Formula & Symmetry & Case & Theory & Remark & Result & lab value \\
\hline
NbRh & P2/m & at 12 GPa & PET-OMat-S (machine-learned potential) & - & lowest optical phonon at the zone centre (negative if imaginary) 93.15 cm⁻¹ & - \\
tetragonal La$_{3}$ZnN & P4/mmm, #123 & - & DFT (r2SCAN) & - & resistivity from phonons at 300 K (in the basal plane) 58.76 μΩ cm; resistivity from phonons at 300 K (along c) 114.6 μΩ cm; electron-phonon coupling constant λ 1.219; electrons' mean free path at 300 K 2.226 nm & - \\
monoclinic MgSbSe$_{2}$I & C2/m, #12 & -1.6% uniaxial strain along [100] & MACE-MPA-0 (machine-learned potential) & - & volume 28.6 Å³/atom & - \\
SrCa3S4 & R-3m & - & DFT (LDA) & - & formation energy -2.52 eV/atom & - \\
InAl2GaAs2Sb2 & Pm & +1.5% biaxial strain in the (010) plane & GW (G0W0 from r²SCAN) & - & calculated band gap 0.75 eV & - \\
tetragonal BiNbO$_{4}$ (bismuth niobate) & I4$_{1}$/a, #88 & - & DFT (PBEsol) & - & mean electronic relative permittivity 6.468; long-wavelength refractive index (mean over directions) 2.543; birefringence (extraordinary less ordinary index) -0.142 & - \\
Pb2Sb2O7 & C2/m & - & hybrid DFT (HSE06) & - & volume 18.4 Å³/atom & Pb2Sb2O7 (Fd-3m): volume = 12.78 Å³/atom (diffraction) \\
hexagonal YMg$_{5}$ & P6/mmm, #191 & - & TM & - & volume 24.3 Å³/atom & - \\
tetragonal AgCd$_{2}$GaTe$_{4}$ & I$\bar{4}$2m, #121 & - & DFT (r2SCAN) & - & lowest optical phonon at the zone centre (negative if imaginary) 32.40 cm⁻¹; mean lattice thermal conductivity at 300 K 2.490 W/(m K); lattice thermal conductivity across the c axis at 300 K 2.445 W/(m K); lattice thermal conductivity along the c axis at 300 K 2.579 W/(m K); mean lattice thermal conductivity at 300 K with a single isotope of each element 2.507 W/(m K) & - \\
tetragonal NbVO$_{5}$ & P4/nmm, #129 & - & DFT (PBEsol) & - & formation energy -2.54 eV/atom & - \\
tetragonal CsCdAs & P4/nmm, #129 & - & DFT (PBEsol) & - & shear modulus (Hill average) 14.26 GPa; Young's modulus (Hill average) 35.02 GPa; elastic constant C11 56.75 GPa; elastic constant C12 9.35 GPa; elastic constant C13 11.97 GPa; elastic constant C33 25.17 GPa & - \\
orthorhombic MgHgO$_{2}$ & Pmmn, #59 & - & r²SCAN+rVV10 & doubtful: it includes the strain energy of another functional's geometry & formation energy -1.61 eV/atom & - \\
tetragonal Rb$_{2}$MnI$_{4}$ & I4/mmm, #139 & -2.25% biaxial strain in the (001) plane & M06-SX & - & largest spin moment on one atom 4.560 μB & - \\
orthorhombic Li$_{2}$O (lithium oxide) & Pnma, #62 & +2.4% biaxial strain in the (001) plane & DFT (r2SCAN) & - & lattice constant a 5.176 Å; lattice constant b 3.164 Å; lattice constant c 5.741 Å; density 2.111 g/cm³; mean distance to the nearest neighbour 1.937 Å; shortest distance from Li to its first shell of neighbours 1.932 Å & unstrained Li2O (Fm-3m): density = 2013 kg/m³, or 2.013 g/cm³ (298 K) \\
In3NAsSb & P3m1 & -1% uniaxial strain along [1-100] & TM & - & density of states within about 0.2 eV of the Fermi level 0.174 states/eV per atom & - \\
monoclinic Pd$_{3}$CuAg$_{2}$O$_{6}$ & P2/m, #10 & - & DFT (PBEsol) & - & density of states within about 0.4 eV of the Fermi level 0.428 states/eV per atom; shear modulus (Hill average) 24.46 GPa; Young's modulus (Hill average) 69.62 GPa; Poisson's ratio (Hill average) 0.423; longitudinal speed of sound in a polycrystal 4.928 km/s; transverse speed of sound in a polycrystal 1.799 km/s & - \\